compound & space group & theory & remark & result & measured \\
\hline
tetragonal SnPd$_5$S & No. 123 & GGA-PBEsol & - & formation energy from the elements -0.40 eV per atom & - \\
monoclinic PrP$_5$ (praseodymium pentaphosphide) & No. 11 & r²SCAN & - & ε$_∞$ (r2SCAN) 11.11 & - \\
Ag3SBr & Fmm2 & GGA-PBEsol & - & calculated E$_{gap}$ 0.18 eV & Ag3SBr (cubic anti-perovskite, Pm-3m): band gap = 0.97 eV (film, photothermal deflection spectroscopy) \\
CuGaSe2, doped with 10^16.2 cm⁻³ Cd, grown at 525 °C with anion share 0 and copper share 1 & - & r2SCAN & - & log₁₀ of the hole density in cm⁻³ 20.12; acceptor transition level relative to the VBM 0.0408 eV; log10 of the compensating charge density in cm⁻³ 19.14; dopant chemical potential relative to saturation -0.738 eV & - \\
orthorhombic NiNbSi & No. 62 & r²SCAN & - & density ρ 7.43 g cm⁻³; energy relative to competing phases -47 meV/atom; cohesive energy (E$_{coh}$) 6.01 eV per atom; total DOS at the Fermi energy 0.61 per eV per atom & - \\
rhombohedral LuLiO$_2$ & No. 166 & HSE06 & - & calculated E$_{gap}$ 6.04 eV & - \\
TiN: the TiN(001) surface with 1 N, 1 O and 2 H added, structure 8fda52 & - & r²SCAN & - & relative energy (starting structure = 0) -0.61 eV & - \\
Ge:Ga (N_Ga = 10^19.45 cm⁻³, T$_{growth}$ = 425 °C) & - & r2SCAN & an upper limit & log10 of the compensating charge density in cm⁻³ 12 & - \\